Simulation summary

* beta-Na2S2 (P63/mmc): vdW-DF3-opt2 formation energy -0.90 eV per atom; vs experimental value: formation enthalpy = -398 kJ/mol (powder, 298.15 K, experimental value quoted from the National Bureau of Standards tables)
* Dy4GaSbS9 (Aea2): HSE06 hybrid DFT formation energy -1.73 eV per atom
* cadmium monoantimonide (Pbca): OFR2 formation energy -0.07 eV per atom; vs experimental value: formation enthalpy = -14.4 kJ/mol (298 K)
* L12 LuPd3: OFR2 formation energy -0.89 eV per atom
* Rh2VSn (I4/mmm): BLYP formation energy -0.28 eV per atom
* forsterite (dimagnesium silicate): r2SCAN meta-GGA formation energy -3.08 eV per atom; vs experimental value: formation enthalpy = -2174.4 kJ/mol (forsterite, 298 K, assessed for consistency with phase equilibria)
* pyrochlore ytterbium dititanate: DFT-LDA formation energy -3.42 eV per atom
* Eu3Sb4S9 (Pnma): r2SCAN meta-GGA formation energy -1.12 eV per atom